First-principles data

Calculations on RhIr5 (space group P4/mmm) with r2SCAN yield a volume of 14.1 Å³/atom.
With r2SCAN, we obtain for MnPd4Sb (space group C2/m) a volume of 15.9 Å³/atom.
With r2SCAN, we obtain for YSc2Hf (space group C2/m) a volume of 26.4 Å³/atom.
Calculations on Ba2GeSi3O10 (space group P21) with r2SCAN yield a volume of 15.4 Å³/atom.
Calculations on Sr2LaIn (space group P4mm) with r2SCAN yield a volume of 41.9 Å³/atom.
Calculations on BaInF5 (space group C2/c) with r2SCAN yield a volume of 19.9 Å³/atom.
With r2SCAN, we obtain for YIn2 (space group Imma) a volume of 25.6 Å³/atom.
Calculations on Hf2Cr3Si4 (space group P21/c) with r2SCAN yield a volume of 14.2 Å³/atom.
Calculations on ZrNi2Au (space group I-4m2) with r2SCAN yield a volume of 14.6 Å³/atom.
Calculations on Rb8Au5Cl (space group I-4) with r2SCAN yield a volume of 38.8 Å³/atom.
Calculations on Li2UNbO6 (space group P21/c) with r2SCAN+U yield a volume of 11.7 Å³/atom.
With r2SCAN, we obtain for VIr3 (space group P63/mmc) a volume of 13.8 Å³/atom. In the lab, VIr3 (Pm-3m) shows a volume of 13.83 Å³/atom (diffraction).
Calculations on Na3Li2UO6 (space group C2/m) with r2SCAN yield a volume of 11.5 Å³/atom.
With r2SCAN, we obtain for CrMnIr6 (space group P4/mmm) a volume of 13.8 Å³/atom.
Calculations on Ni3Ir (space group R-3m) with r2SCAN yield a volume of 11.8 Å³/atom.
Calculations on C13H8Co2MoO7 (space group P-1) with r2SCAN+rVV10 yield a volume of 10.8 Å³/atom.
Calculations on PtGa2Al6 (space group Immm) with r2SCAN yield a volume of 17.9 Å³/atom.
Calculations on Sr6InSi2 (space group Immm) with r2SCAN yield a volume of 36.6 Å³/atom.
Calculations on Gd4SiCl6 (space group Pbam) with r2SCAN+rVV10 yield a volume of 30.9 Å³/atom.
With r2SCAN, we obtain for Ta2NbGa (space group P4/mmm) a volume of 17.1 Å³/atom.
With r2SCAN+U, we obtain for NiNp3O10 (space group P-1) a volume of 14.2 Å³/atom.
Calculations on Mn3CuAl4 (space group Pmmm) with r2SCAN yield a volume of 13.5 Å³/atom.
Calculations on Li2RuBr6 (space group P-31m) with r2SCAN+rVV10 yield a volume of 24.9 Å³/atom.
With r2SCAN+rVV10, we obtain for Rb2NaPuBr6 (space group P21/c) a volume of 34.6 Å³/atom.